Ba3Ti2PbO9 [Amm2] by SevenNet-l3i5 (machine-learned potential) -> lowest optical phonon at the zone centre (negative if imaginary) -304.5 cm⁻¹
Al3B5N8 [P3m1, No. 156] by PBE+D3(BJ) -> energy of formation -0.53 eV per atom
HfV2TiSi8 [Cm, No. 8] by r²SCAN+rVV10 -> density of states within about 0.4 eV of the Fermi level 0.414 states/eV per atom
InAl2PAs2 [Imm2] by DFT-PBE -> volume 24.3 Å³ per atom
Mn6SiSnC2 [P4/mmm, No. 123], biaxial ε_∥ = +2.4%, (001) plane by DFT-PBEsol (remark: doubtful) -> energy relative to the unstrained cell 20.49 meV/atom
InScSTe2, isolated sheet, biaxially strained in plane by -2% by DFT-HSE06 -> theoretical smallest direct gap 1.723 eV
GaIn2BBi4 [P3m1, No. 156] by DFT-PBE -> volume 33.5 Å³ per atom
HfZr5N6 [C2/m, No. 12] by PET-MAD-S 1.6 (machine-learned potential) -> energy of formation -1.97 eV per atom
GeSi5N8 [I-4, No. 82] by DFT-PBE -> mean electron mass 0.74 electron masses
antiperovskite Ca3SnO [Pm-3m, No. 221], biaxial ε_∥ = -1.5%, (001) plane by DFT-PBE -> volume 22.2 Å³ per atom [experiment: unstrained Ca3SnO (Pm-3m): volume = 22.59 Å³/atom (diffraction)]
LiBaNiF6 [P-31c, No. 163] by DFT-r2SCAN -> largest spin moment on one atom 1.010 μB
mitrofanovite Pt3Te4 [R-3m] by DFT-PBE -> density of states within about 0.2 eV of the Fermi level 0.333 states/eV per atom
CdHgZnS3 [Imm2, No. 44], [001]–[100] shear strain: +4.5% by DFT (LDA) -> hole mass (harmonic mean over directions) 0.192 m_e, energy relative to the unstrained cell 4.471 meV/atom, shear stress 1.425 GPa
BN [P-6m2, No. 187], uniaxially strained by +1% along [11-20] by HSE06@PBE -> theoretical band gap 5.63 eV [experiment: unstrained BN (P-6m2): optical gap = 6.04 eV (deep-UV cryogenic micro-photoluminescence of the exciton)]
Cu [Fm-3m] by DFT (LDA) (remark: doubtful) -> bulk modulus 199 GPa [experiment: bulk modulus = 137.8 GPa]
Hf3ZrN2 [Amm2], -1% biaxial strain in the (001) plane by DFT-PBE -> density of states within about 0.2 eV of the Fermi level 0.437 states/eV per atom, energy relative to the unstrained cell 4.375 meV/atom, mean in-plane stress, positive in tension -4.282 GPa
TiTaW2 [Cmm2, No. 35] by EAM (force field) -> lowest optical phonon at the zone centre (negative if imaginary) 62.33 cm⁻¹
Zr8Mo4CN3 [P-3m1, No. 164], at 16 GPa by DFT-PBEsol -> density of states within about 0.4 eV of the Fermi level 0.841 states/eV per atom
CdMg3S3Te [P3m1, No. 156], biaxial ε_∥ = +1%, (0001) plane by DFT-r2SCAN -> lattice constant a 4.228 Å, lattice constant c 13.47 Å, density 3.257 g/cm³, mean distance to the nearest neighbour 2.512 Å, shortest distance from S to its first shell of neighbours 2.445 Å, longest distance from S to its first shell of neighbours 2.566 Å
rutile SnO2, uniaxially strained by -3% along [001] by PET-OMat-S (machine-learned potential) (remark: without LO-TO splitting) -> top optical phonon 713 cm⁻¹ [experiment: unstrained SnO2 (rutile, P42/mnm): highest zone-centre phonon = 776 cm⁻¹ (B2g Raman)]
TaNbCo6 [P4/mmm, No. 123] by DFT-r2SCAN -> volume 11.7 Å³ per atom
LuNi2B2C [I4/mmm, No. 139] by PBE+SOC -> density of states within about 0.2 eV of the Fermi level 0.506 states/eV per atom
WMo2N3 [C2/m, No. 12] by DFT-r2SCAN (remark: doubtful: it includes the strain energy of another functional's geometry) -> energy of formation -0.41 eV per atom
1T-HfS2 by PBE+D3(BJ) -> static permittivity 30.2 [experiment: static permittivity = 23.1 (in the basal plane, infrared reflectivity)]
ScInN2 [P-3m1, No. 164] by DFT-r2SCAN -> hole mass (harmonic mean over directions) 0.428 m_e, energy relative to the P3m1 order -7.522 meV/atom
TiWRu2N2 [P4mm, No. 99] by DFT (LDA) -> density of states within about 0.2 eV of the Fermi level 0.702 states/eV per atom
Hf2ZrN2 [R-3m, No. 166], biaxial ε_∥ = -2.4%, (10-10) plane by PET-OMAD-S (machine-learned potential) -> volume 13.4 Å³ per atom
CoSBr [Pmmn, No. 59] by rVV10 -> energy of formation -0.58 eV per atom
Ru [Fm-3m] by DFT-PBEsol -> density of states within about 0.2 eV of the Fermi level 1.048 states/eV per atom, mean Fermi velocity 6.951 10⁵ m/s, shear modulus (Hill average) 204.7 GPa, Young's modulus (Hill average) 512.2 GPa, elastic constant C11 521.8 GPa, elastic constant C44 271.9 GPa [experiment: Ru (hcp, P63/mmc): shear modulus = 173 GPa (298 K, annealed), Young's modulus = 422 GPa]
MnZn3SeTe3 [Amm2, No. 38], at 1 GPa by BLYP -> net moment 0.62 μB per atom
NiZrP2 [P4/nmm, No. 129] by DFT-r2SCAN -> volume 14.5 Å³ per atom
Nb2Mn4FeCo [P1, No. 1] by DFT-PBE -> energy of formation 0.06 eV per atom